Computed values

According to PBEsol, triclinic HfN₂Nb (space group P-1, #2) has an average volume per atom of 11.0 Å³/atom.
At the SevenNet-l3i5 (machine-learned potential) level, rutile O₂Sn (space group P4₂/mnm, #136) shows an average volume per atom of 12.6 Å³/atom. In the lab, O2Sn (P42/mnm) shows a volume of 11.97 Å³/atom (diffraction).